First-principles data

Formula	Space group	System	Theory	Remark	Result	lab value
Hf3TiN4	Pm-3m	-	DFT-LDA	-	bulk modulus K 302 GPa	-
Co2 Fe3 Ni1 (0 1 0)	Cmmm, orthorhombic	17.5 Å thick film	GGA-PBE	-	surface energy γ 2.29 J m-2	-
Hf1 N4 Ti2 Zr1	P2/m, monoclinic	Na incorporated on the Hf sublattice, 1/4 substitution	MACE-MPA-0 (machine-learned potential)	-	ΔE_sub 2.26 eV	-
Ag2 Au3 Pt5	P1, triclinic	-	GGA-PBEsol	doubtful	density of states N(E) averaged over approximately E_F ± 0.4 eV 0.726 states/eV per atom; energy of mixing ΔE_mix (reference states: Au4Ag and Pt4Ag, both in space group C2/m) 37.46 meV/atom	-
alpha-Ga2O3 (0001)	R-3c, rhombohedral	6.8 Å thick film	PBEsol+D3(BJ)	doubtful: it includes the strain energy of another functional's geometry	surface energy γ 1.84 J m-2	-
3R-MoS2	R3m	sheet, 5 layers	RPBE	-	calculated smallest direct gap 1.462 eV	-
Ag1 Cu1 I2	P2_1/m, monoclinic	2D slab, number of layers: 2	rSCAN	-	ionisation energy 5.22 eV	-
Ga4 Se1 Te3	P3m1, trigonal	neutral Ga vacancy defect (site 2 of 4), supercell size: 32 atoms	r²SCAN+D3(BJ)	-	mean outward displacement of first-shell atoms from the defect site -0.515 Å; largest displacement of a host atom 1.211 Å	-
L12 Ni3Fe (1 1 1)	Pm-3m, cubic	4.1 Å thick film	WC	-	magnetic moment per atom 1.20 μB per atom	-
Ga3 Ta2 (1 0 0)	P4/m, tetragonal	22.4 Å thick film	GGA-PBE	-	nearest-neighbor distance averaged over all atoms 2.693 Å; film thickness measured between the outermost atomic centers 21.57 Å; shortest interatomic distance 2.642 Å	-
Mo1 W3 (0 1 0)	Cmmm, orthorhombic	6.7 Å thick film	r²SCAN	-	surface energy γ 3.46 J m-2	-
Cd1 Hg1 S1 Te1 (11-20)	P3m1, trigonal	4.4 Å thick film	DFT-LDA	-	calculated bandgap 1.92 eV	-
LiSbTe2	P-3m1	(10-10) surface, 11.1 Å film	r²SCAN	-	ionisation energy 5.10 eV	-
Al1 P1	-	thin (110)-oriented layer, thickness t ≈ 10 Å	GGA-PBE	-	ionisation energy 5.73 eV	-
In1 N4 Sc1 Y2 (1 0 0)	I-4m2, tetragonal	12.0 Å thick film	DFT-LDA	-	ionisation energy 4.03 eV	-
As1 In3 P1 Sb1 (0 1 0)	Cm, monoclinic	6.5 Å thick film	WC	doubtful: it includes the strain energy of another functional's geometry	surface energy γ 0.58 J m-2	-
HfVS4	P2/m	-	PBE+D3(BJ)	-	V/N 18.8 Å^3/atom	-
CaAu2Cd	Fm-3m	Ag substituting for Au, 1 in 16	PET-OMat-S (machine-learned potential)	-	ΔE_sub 0.59 eV	-
Ge1 S4 Sb2	-	neutral S on the Sb site (site 2 of 2) in a sheet, 28-atom supercell, referenced to the pure elements	rev-vdW-DF2	-	defect formation enthalpy ΔH_f 0.85 eV	-
anatase-type ZrO2 (1 1 0)	I4_1/amd, tetragonal	8.5 Å thick film	revPBE	-	ionisation energy 6.23 eV	-
4H-Cu	P63/mmc	(10-10) surface, 4.5 Å film	rSCAN	doubtful: the k-mesh, or the interpolation on it, may be too coarse	density of states N(E) averaged over approximately E_F ± 0.2 eV 0.335 states/eV per atom	-
Heusler MnCo2Si	-	-	GGA-PBEsol	-	V/N 10.7 Å^3/atom	volume 11.09 Å³/atom (diffraction)
Bi2 Sb2 Se5 Te1	-	2D slab	PW91	-	ionisation energy 5.43 eV	-
Al1 Cd2 Ga1 In2 O8	R3m, rhombohedral	-	MACE-MPA-0 (machine-learned potential)	-	bulk modulus K 140 GPa	-